Computed values

formula & symmetry & system & theory & remark & highest-frequency Γ mode without LO–TO splitting [cm^-1] & experiment \\
\hline
CuPtCaSr & F-43m & using the SrCaPtAu cell parameters & PET-MAD-S 1.6 (machine-learned potential) & without LO-TO splitting & 174 & - \\
Hg4BeSe4Te & Imm2 & - & DFT (r2SCAN) & without LO-TO splitting & 435 & - \\
SrIrNi & Imma & - & SevenNet-0 (machine-learned potential) & without LO-TO splitting & 185 & - \\
PuCs2Cl6 & P-3m1 & - & DFT (PBEsol) & without LO-TO splitting & 290 & - \\
HgCd3Te4 & R3m & - & DFT (PBEsol) & without LO-TO splitting & 155 & - \\
CrB-type ZrSi & - & (010)-plane biaxial strain: +3% & MACE-MPA-0 (machine-learned potential) & without LO-TO splitting & 320 & - \\
CuIrTa & Imm2 & - & SevenNet-0 (machine-learned potential) & without LO-TO splitting & 195 & - \\
Zn2CuAl3 & P-3m1 & - & hybrid DFT (HSE06) & without LO-TO splitting & 254 & - \\
MgZn3S4 & C2/m & on the lattice of MgCd3S4 & LC-ωPBE & without LO-TO splitting & 319 & - \\
Mg2LiGaS4 & I-42m & - & DFT (r2SCAN) & without LO-TO splitting & 356 & - \\
InScFr2I6 & Fm-3m & using the Fr2YInI6 cell parameters & r2SCAN+D3(BJ)-ATM & without LO-TO splitting & 185 & - \\
OsAgCsO4 & I-4 & - & DFT (PBEsol) & without LO-TO splitting & 853 & - \\
CdSnGeZnO4 & Pm & [010], [001] shear strain component = +1.5% & DFT (r2SCAN) & without LO-TO splitting & 617 & - \\
CoRh3 & Pm-3m & - & DFT (PBEsol) & without LO-TO splitting & 222 & - \\
In2Ga2PAs3 & P3m1 & - & DFT (PBEsol) & without LO-TO splitting & 320 & - \\
Cu2ZnSiS2Te2 & C2 & -0.75% biaxial strain in the (001) plane & DFT (PBEsol) & without LO-TO splitting & 460 & - \\
ReLaSi2 & Cmcm & - & hybrid DFT (HSE06) & without LO-TO splitting & 425 & - \\
Mo2ZrO8 & C2/c & -1% strain applied along the [100] axis & DFT (PBEsol) & without LO-TO splitting & 1006 & - \\
wurtzite InP & P63mc & -2.4% uniaxial strain along [11-20] & Vashishta (force field) & without LO-TO splitting & 360 & InP (F-43m): highest zone-centre phonon 304 cm⁻¹ (at room temperature, by Raman scattering, on a single crystal) \\
Co2C & Pnnm & +2.4% strain applied along the [100] axis & MACE-MPA-0 (machine-learned potential) & without LO-TO splitting & 500 & - \\
GaAgSTe & Cc & - & DFT (PBEsol) & without LO-TO splitting & 323 & - \\
C3IN & P21/m & external pressure of 3 GPa & LDA+SOC & without LO-TO splitting & 2259 & - \\
GeSi10C & P3m1 & (0001)-plane biaxial strain: -3% & GFN1-xTB (tight binding) & without LO-TO splitting & 634 & - \\
Rh2Ta & Cmmm & (001)-plane biaxial strain: -0.8% & DFT (PBEsol) & without LO-TO splitting & 242 & - \\
ZrPtGe & F-43m & - & PET-OMat-S (machine-learned potential) & without LO-TO splitting & 201 & - \\
CoW & Pmma & - & DFT-LDA & without LO-TO splitting & 271 & - \\
RuB2 & Pmmn & -1% biaxial strain in the (100) plane & hybrid DFT (HSE06) & without LO-TO splitting & 859 & - \\
AlN & - & [0001], [11-20] shear strain component = +1.12% & DFT (r2SCAN) & without LO-TO splitting & 740 & AlN (F-43m): highest zone-centre phonon 646 cm⁻¹ (film, infrared spectroscopic ellipsometry) \\
Nb3AsP2 & P-6m2 & - & PET-OMat-S (machine-learned potential) & without LO-TO splitting & 389 & - \\
GaAlIn2Se4 & P1 & (001)-plane biaxial strain: -0.8% & DFT (PBEsol) & without LO-TO splitting & 375 & - \\
RhB & P63/mmc & - & vdW-DF3-opt1 & without LO-TO splitting & 556 & - \\
AlGa3P2Sb2 & P3m1 & - & DFT (PBEsol) & without LO-TO splitting & 378 & - \\